Calculated properties

GFN1-xTB (tight binding) gives neutral V_{Ag} in a sheet of AgBrCl (36-atom host supercell) (remark: doubtful: it relaxed to a cell whose proportions differ from the given one's by over 8%) an electronic density of states near the Fermi level (within about 0.4 eV) of 0.291 states/eV per atom.

r²SCAN+D3(BJ)-ATM predicts that the (010) surface plane of Sr2ZnNBi (P2_1/m) (8.4 Å thick film) has a specific surface energy of 0.9 J/m².

PBEsol predicts that Sc2IrAl (P4/mmm) has a frequency of the lowest Γ-point optical mode (negative values denote imaginary frequencies) of 135.9 cm⁻¹.

r²SCAN+rVV10 predicts that Ir4Pd5 (I4/mmm) has an electronic density of states near the Fermi level (within about 0.4 eV) of 1.320 states/eV per atom.

HSE06 gives Nb5Ru6Pt (Immm) an electronic density of states near the Fermi level (within about 0.4 eV) of 0.440 states/eV per atom.

r²SCAN+SOC predicts that the (110) surface of Y2CuGa (P4/mmm) (12.1 Å film) has a work function φ of 3.5 eV.

HSE06 gives Cu_{Rh} in A15 Cr3Rh (substituted fraction x = 1/8) an electronic density of states near the Fermi level (within about 0.4 eV) of 0.820 states/eV per atom.

PBEsol+D3(BJ) gives the (010) surface plane of MgCdZnSe3 (Imm2) (4.2 Å thick film) an E_vac − E_VBM of 6.0 eV.

MACE-MPA-0 (machine-learned potential) gives Au2Ag3 (C2/m) a polycrystalline shear modulus in the Voigt-Reuss-Hill approximation of 26.55 GPa, an E_VRH of 73.05 GPa, a Poisson's ratio (Hill) of 0.376, a polycrystalline longitudinal elastic wave velocity vl of 3.171 km s⁻¹, a transverse elastic wave velocity in the polycrystal of 1.416 km s⁻¹ and an elastic-constant Debye temperature TD of 181.5 K.

r2SCAN predicts that the (10-10) surface plane of Sc3NiAl3Si2 (P-62m) (11.3 Å thick film) has an electronic density of states near the Fermi level (within about 0.2 eV) of 0.311 states/eV per atom.

MS-B86bl predicts that Al_{Si} in Rh3Si (I4/mcm) (substituted fraction x = 1/8) (remark: doubtful: it includes the strain energy of another functional's geometry) has a ΔE_sub of 0.2 eV.

PBEsol predicts that the (010) surface plane of Si2GeN4 (P2_1/m) (5.9 Å thick film) has an E_vac − E_VBM of 6.2 eV.

HSE06 predicts that Ga3Al4P3Sb4 (Cm) has a calculated maximum bandgap in the neighbourhood of the Fermi energy of 1.274 eV and a calculated highest occupied to lowest unoccupied eigenvalue gap of 1.274 eV.

r2SCAN predicts that Ag_{In} in Ta3In (Pm-3n) (substituted fraction x = 1/8) has a ΔE_sub of 0.8 eV.

GW (G₀W₀@PBEsol) predicts that a sheet of Mo2SeS3 (Pm) (2 layers) has a calculated band gap of 1.8 eV. Measurements on Mo2SeS3 (alloy, P63/mmc) find an optical gap of 1.79 eV (1 layer, photoluminescence).

AM05 gives LaInZnTe3 (P2_1/m) a calculated band gap of 0.7 eV.

r²SCAN+rVV10 gives Co_{Mg} in MgO2 (Pa-3) (substituted fraction x = 1/16) a total spin moment ms of the cell of 3 Bohr magnetons and a largest local magnetic moment (spin contribution) of 2.606 Bohr magnetons.

HSE12s predicts that Mg3RhPt2In3 (P31m) has an electronic density of states near the Fermi level (within about 0.4 eV) of 0.359 states/eV per atom.

PBEsol predicts that Rh_{Ag} in delafossite AgInO2 (R-3m) (substituted fraction x = 1/7) has a ΔE_sub of 1.9 eV.

r2SCAN predicts that FeNi2S4 (I4_1/amd) has an electronic density of states near the Fermi level (within about 0.4 eV) of 0.552 states/eV per atom.

LDA gives neutral S_{Se} in GaAlSeS (P3m1) (36-atom supercell, elemental reference states) (remark: doubtful: it includes the strain energy of another functional's geometry) a formation energy E_f of -0.4 eV.

r2SCAN predicts that the (11-20) surface plane of Mg2NiSi (P6_3/mmc) (10.2 Å thick film) has a work function φ of 4.1 eV.

PBEsol+DMFT predicts that neutral V_{Al} in AuCu2AlS4 (I-42m) (32-atom host supercell) has a highest long-lived on-site d-electron moment in the paramagnetic (PM) phase of 0.018 Bohr magnetons and a largest instantaneous d-shell magnetic moment of 0.450 Bohr magnetons.

LDA predicts that Zn3TeSe2 (I212121) has an E_form of -0.4 eV atom⁻¹.

r²SCAN+SOC gives Li substituting for Zn in MgZnSn (Cmc21) (1 in 8) an electronic density of states near the Fermi level (within about 0.4 eV) of 0.205 states/eV per atom.

PBEsol+DMFT predicts that neutral F_{i} in CdFe2O4 (I4_1/amd) (28-atom host supercell) has a highest long-lived on-site d-electron moment in the paramagnetic (PM) phase of 4.731 Bohr magnetons and a largest instantaneous d-shell magnetic moment of 4.755 Bohr magnetons.

PBEsol predicts that HfNbCSn (P6_3mc) (remark: without LO-TO splitting) has a highest-frequency Γ mode without LO–TO splitting of 620 cm⁻¹.

LAK gives FeZn2Al6 (P-62m) an electronic density of states near the Fermi level (within about 0.4 eV) of 0.368 states/eV per atom.

r2SCAN predicts that the (110) surface of ScVFe2 (P4/mmm) (10.3 Å film) (remark: doubtful: a missing or small moment may come from starting with too little spin, or none) has an electronic density of states near the Fermi level (within about 0.2 eV) of 0.714 states/eV per atom.

r2SCAN gives a neutral Si vacancy (site 2 of 2) in Sn3Ge9Si2 (P1) (28-atom cell) a mean radial shift ⟨Δr⟩ of the defect's first neighbours (negative if inward) of -0.394 angstrom and a max. displacement of host atoms of 1.379 angstrom.

HSE06 gives In_{Si} (site 5 of 7) in 21R-SiC (R3m) (doped with 14.3% indium) (remark: doubtful: the run may have ended in a false, metastable or unconverged electronic or spin state) a calculated maximum bandgap in the neighbourhood of the Fermi energy of 0.758 eV, a total spin moment ms of the cell of 0.000 Bohr magnetons and a largest local magnetic moment (spin contribution) of 0.000 Bohr magnetons. In the lab, undoped SiC (21R, R3m) shows a band gap of 2.86 eV (4.2 K, indirect, exciton gap (exciton binding energy not added)).

HSE06 predicts that the (001) surface plane of LiGaSi2O6 (C2/c) (7.4 Å thick film) has a calculated minimum direct energy gap of 3.908 eV.